First-principles data

SSeZr [R3m] / PET-OMat-S (machine-learned potential) / shear modulus (Hill average): 23.88 GPa / Young's modulus (Hill average): 59.63 GPa / elastic constant C11: 76.22 GPa / elastic constant C12: 23.58 GPa / elastic constant C13: 19.67 GPa / elastic constant C33: 77.65 GPa
FeO3Y [R-3c] / MACE-MPA-0 (machine-learned potential) / volume: 11.8 Å³ per atom; vs experiment: FeO3Y (Pnma): volume 11.19 Å³/atom (diffraction)
BaInScSi2 [Cmmm] / LDA / density of states within about 0.2 eV of the Fermi level: 0.522 states/eV per atom
Al2Ga2N5Sc [P-1] / PBEsol (remark: doubtful: it includes the strain energy of another functional's geometry) / energy relative to the C2/m order: -2.442 meV/atom
HfNTi [Cmmm], under biaxial strain of -3% in the (010) plane / PBE / volume: 13.4 Å³ per atom
Zr4In2BO [P-3m1] / AM05 / density of states at the Fermi level: 0.462 states/eV per atom
IrMo6Pt [Pm-3] / MACE-MPA-0 (machine-learned potential) / formation energy: -0.12 eV per atom
GaInPSb [R3m], under biaxial strain of -1.5% in the (0001) plane / PET-OMAD-S (machine-learned potential) / volume: 26.3 Å³ per atom